Simulation summary

crystal; space group; system; functional; remark; result; measured
MnFeAl4; No. 123; -; GGA-PBEsol; -; "a-axis lattice constant 2.991 Å; length of lattice vector c 8.539 Å; mass density 4.755 g/cm^3; mean nearest-neighbour (NN) spacing 2.486 Å; avg. distance from Mn to its 8 NNs 2.495 Å"; -
ordered Ba0.5Sr0.5CdSb2; No. 99; 3 + 3 superlattice; r2SCAN+SOC; -; computed bandgap 0.00 eV; -
ordered NdCd0.5Hg0.5; No. 123; 1 + 1 superlattice; GGA-PBEsol; -; E_f -0.43 eV/atom; -
La2Se3; No. 11; -; r²SCAN; -; mean atomic volume 30.6 Å³/atom; -
NbVRu4Zn2; No. 123; 1 + 1 superlattice; r²SCAN; -; mean atomic volume 14.0 Å³/atom; -
ordered Mg0.5Cd0.5Se; No. 12; -; HSE; -; computed bandgap 1.07 eV; -
Rb2ZrI6; No. 225; -; PET-OMat-S (machine-learned potential); -; E_f -1.35 eV/atom; -
Cs2Tl2NiPdSe4; No. 31; 2 + 2 superlattice; r²SCAN; -; E_f -0.69 eV/atom; -
Cu4NiAg; No. 38; -; vdW-DF-cx; -; DOS within ~0.4 eV of EF 0.452 states/eV per atom; -
TaMoN; P4/nmm; -; MS2; -; DOS within ~0.4 eV of EF 0.274 states/eV per atom; -
Sc4SbAsS2; R-3m; 1 + 1 superlattice; r²SCAN; -; computed bandgap 0.00 eV; -
Rh4Cu; No. 139; -; TM; doubtful: it includes the strain energy of another functional's geometry; E_f 0.04 eV/atom; -
TlInSb4; No. 191; 1 + 1 superlattice; r²SCAN; -; E_f 0.11 eV/atom; -
ScNi4Zn; F-43m; -; mBEEF; -; DOS within ~0.4 eV of EF 0.661 states/eV per atom; -
wurtzite GaP; No. 186; -; HSE03; -; mean atomic volume 20.5 Å³/atom; GaP (F-43m): volume = 20.24 Å³/atom (diffraction)
Cu3Ag3Sn2; No. 25; 1 + 1 superlattice; PET-OMat-S (machine-learned potential); -; E_f 0.05 eV/atom; -